Calculated properties

Al2SeS in Pmn21, +0.8% uniaxial strain along [100] by DFT (LDA) (remark: doubtful: it relaxed to a cell whose proportions differ from the given one's by over 8%) -> mean atomic volume 23.0 Å3/atom
WPdGe in P4/nmm, tetragonal by DFT (PBEsol) -> mean atomic volume 15.8 Å3/atom
Co₂InBi in P2₁, monoclinic, at 4 GPa by DFT (PBE) -> mean atomic volume 16.4 Å3/atom
ZrTaAl₂ in P4/mmm, tetragonal by PET-OMAD-S (machine-learned potential) -> mean atomic volume 17.5 Å3/atom
6H-SiC in P6₃mc, hexagonal, started as P63mc (form 1) by PET-MAD-S 1.6 (machine-learned potential) -> mean atomic volume 10.4 Å3/atom [experiment: volume 10.36 Å³/atom (6-layer polytype, diffraction)]
rutile TiO2 in P42/mnm, +2% uniaxial strain along [001] by DFT (PBEsol) -> mean atomic volume 10.4 Å3/atom [experiment: unstrained TiO2 (P42/mnm): volume 10.41 Å³/atom (diffraction)]
Ta₂SiGe in Immm, orthorhombic by DFT (PBE) -> mean atomic volume 16.4 Å3/atom
ZnHgS2 in P3m1 by DFT (PBE) -> mean atomic volume 23.4 Å3/atom
LaYAl₂O₆ in R32, rhombohedral, +1.2% biaxial strain in the (0001) plane by DFT (PBE) -> mean atomic volume 11.0 Å3/atom
TiMoS₄ in P6̄m2, hexagonal by PBE+D3(BJ) -> mean atomic volume 17.8 Å3/atom
In₂NP in P3m1, trigonal by DFT (LDA) -> mean atomic volume 19.6 Å3/atom
AlSb in Cmcm, orthorhombic, -3% uniaxial strain along [010] by r²SCAN+D3(BJ)+SOC -> mean atomic volume 23.4 Å3/atom [experiment: unstrained AlSb (F-43m): volume 28.86 Å³/atom (diffraction)]
HfWTaC₃ in P3̄m1, trigonal, at 15 GPa by DFT (r2SCAN) -> mean atomic volume 10.8 Å3/atom
Ti₃CN₂ in C2/m, monoclinic, -2% biaxial strain in the (001) plane by PET-OMat-S (machine-learned potential) -> mean atomic volume 9.5 Å3/atom
PdRuCo₈ in P2/m, monoclinic, -3% biaxial strain in the (010) plane by MACE-MPA-0 (machine-learned potential) -> mean atomic volume 11.4 Å3/atom
body-centered cubic Th by DFT (LDA) -> mean atomic volume 30.1 Å3/atom [experiment: volume 34.71 Å³/atom (diffraction)]
Hf₃ZrO₈ in Amm2, orthorhombic, -1% uniaxial strain along [001] by DFT (PBE) -> mean atomic volume 11.2 Å3/atom
ZrP in Fm-3m by DFT (PBE) -> mean atomic volume 18.5 Å3/atom [experiment: volume 18.30 Å³/atom (diffraction)]
PbCaZrHfO₆ in F4̄3m, cubic by SevenNet-0 (machine-learned potential) -> mean atomic volume 14.4 Å3/atom
TaMo₂CrN₄ in P3m1, trigonal by DFT (PBEsol) (remark: doubtful) -> mean atomic volume 9.6 Å3/atom
ZrTi3O8 in P-4m2, -1.2% biaxial strain in the (001) plane by PET-MAD-S 1.6+D3(BJ) (machine-learned potential) -> mean atomic volume 11.9 Å3/atom
CdZn₃S₂Se₂ in P3m1, trigonal by DFT (PBE) -> mean atomic volume 23.2 Å3/atom
KLiTa₂O₆ in Pmm2, orthorhombic, -1.6% uniaxial strain along [010] by MACE-MPA-0 (machine-learned potential) -> mean atomic volume 12.9 Å3/atom
Ba₂TiNbS₆ in P3̄m1, trigonal, -1.6% uniaxial strain along [1-100] by CHGNet 0.3.0 (machine-learned potential) (remark: doubtful: this method may have relaxed the cell to another structure than the given one) -> mean atomic volume 23.8 Å3/atom